Calculations on Rb2Si2O5 in #15 with PBEsol yield a net magnetization of 0.00 Bohr magnetons per atom.

Calculations on LiGa2Al4SnAs7 in #160 with r2SCAN yield a net magnetization of 0.00 Bohr magnetons per atom.

With Boltzmann equation in r2SCAN+U, we obtain for NiGeO3 in #148 (temperature: 300, grain: 20) a mean phonon Γ/ω at 300 K (r2SCAN+U BTE) of 1.24 % and a relative contribution of phonon coherences to the lattice thermal conductivity at 300 K (BTE, r2SCAN+U) of 1.69 %.

With r2SCAN, with a core hole, we obtain for LuCuO2 in #194 a mean O 1s BE (with core hole) of 529.58 eV and a maximum O 1s BE difference between sites of 0.00 eV.

With r2SCAN, we obtain for Zr7Al in #225 a bulk modulus B_0 of 94 GPa.

With r2SCAN, we obtain for GdAlO3 perovskite(1 1 2) in #62 an ionization potential (IP) of 6.63 eV.

Calculations on LaScNb6O12 in #162 with r2SCANh yield a calculated E_g of 1.91 eV.

Calculations on alpha-Hg2MoO4 with r2SCAN with independent particles and HSE06's gap, at long wavelengths yield an independent-particle birefringence Δn in the long-wavelength limit of 0.484 and a static refractive index in the independent-particle approximation of 2.39.

With r2SCAN, we obtain for the (110) surface of LiVO3 in C2/c a surface energy of 0.39 J/m^2.

Calculations on Pb6SiO8(11-20) in #159 with r2SCAN yield a surface energy of 0.28 J/m^2.

With r2SCAN, we obtain for HfTi5N6 in #12 an atomic volume of 9.9 A^3/atom.

Calculations on Ti3Mo4C7 in R-3m with r2SCAN yield a rigidity modulus of 210 GPa and a tensile modulus of 517 GPa.

With r2SCAN, we obtain for Sc2TiO5 in #36 a static dielectric constant κ of 18.6.

With rev-vdW-DF2, we obtain for NaGaGe3 in Pnma a mass density of 4.76 g/cm^3, an energy relative to the most stable decomposition products of 26 meV atom⁻¹ and a total DOS at the Fermi energy of 0.04 per eV per atom.

With Boltzmann equation in r2SCAN+rVV10, we obtain for TlTaW2Se6 in #189 (temperature: 300) an average lattice thermal conductivity at 300 K (r2SCAN+rVV10) of 5.22 W/(m K), a lattice thermal conductivity along the least conductive direction at 300 K (BTE, r2SCAN) of 0.68 W/(m K), a r2SCAN Boltzmann-transport lattice thermal conductivity anisotropy (highest/lowest direction) at 300 K of 10.93, an average frequency-normalised phonon linewidth at 300 K (Boltzmann transport, r2SCAN) of 0.70 % and a coherence fraction κ_C/(κ_P + κ_C) at 300 K from r2SCAN BTE calculations of 1.45 %.

Calculations on Bi3Se4 in #166 with r2SCAN+rVV10 yield an enthalpy of formation of -0.34 eV atom⁻¹. Measurements on it find a formation enthalpy of -204.5 kJ/mol (powder, 298 K, EMF of concentration cells).

Calculations on Sc6HfTa2C6N3 in P-31m (gap: HSE06, wavelength: 248, period: 100, width: 27, height: 150) with r2SCAN, with independent particles yield a film refractive index at 248 nm of 2.72 and a film k at 248 nm of 1.62.

Calculations on the (111) surface of pyrochlore Lu2Ti2O7 in Fd-3m with r2SCAN (remark: may be polar) yield a surface energy of 1.54 J/m^2.

Calculations on Ca6La6ScGa6Al6Hf6SbO48 in R-3 (element: O) with HSE06, with a core hole yield a HSE06 range of O 1s core-level binding energies over all sites of 0.44 eV.

With r2SCAN, we obtain for Mn3GeAs4 in I-42m a max. atomic moment of 4.07 Bohr magnetons, a saturation magnetization of 0.80 T, a magnitude of the spin polarisation P at the Fermi energy of 88 % and an energy of the lowest non-ferromagnetic order relative to the ferromagnetic state of 55 meV per magnetic atom.

With r2SCAN, we obtain for Mg3TiVN5 in P21 a bulk modulus B_0 of 140 GPa.

With vdW-DF3-opt2, we obtain for CsCaInS3 in #15 an atomic volume of 31.3 A^3/atom.

Calculations on Rb2RuNOF5 in #107 with BSE on r2SCAN yield an oxygen K-edge XANES linear dichroic signal of 9.62 Mb and a Bethe-Salpeter exciton binding energy E_b of the first O 1s absorption peak of 5.1 eV.

With HSE06, we obtain for K2PdH6 in #225 a calculated minimum direct band gap of 4.50 eV.

Calculations on MoRe3O8 in P2 with r2SCAN yield an enthalpy of formation of -1.76 eV atom⁻¹.

With r2SCAN, we obtain for YZr2N3 in #139 a rigidity modulus of 147 GPa and a tensile modulus of 361 GPa.

Calculations on HgSiO3 in I-4 with r2SCAN0 yield a high-frequency dielectric constant of 2.33, a lowest optical phonon frequency at Γ of 19 cm-1 and a maximum zone-center phonon frequency with LO-TO splitting of 1108 cm-1.

With derived from AMSET without the carriers' screening of phonons (r2SCAN's bands fitted to HSE06's, with spin-orbit coupling), and from the phonons' Boltzmann equation (r2SCAN+D4), we obtain for ZrBr2 in P63/mmc (temperature: 300) an n-type zT_max at 600 K with κ_lat extrapolated from 300 K of 0.4.

With r2SCAN, we obtain for Ta3Ru5 in #55 a net magnetization of 0.00 Bohr magnetons per atom.

With HSE06, we obtain for Rb3MoN3 in #12 a calculated minimum direct band gap of 2.44 eV and a mass density of 4.14 g/cm^3.

With r2SCAN, we obtain for the (10-12) surface of CrVN2 in P-3m1 a surface energy of 2.30 J/m^2.

With MPB, on r2SCAN+rVV10 with the gap of HSE06, we obtain for WAsS2 in P3 a minimum pitch between two waveguides at 1550 nm of 997 nm.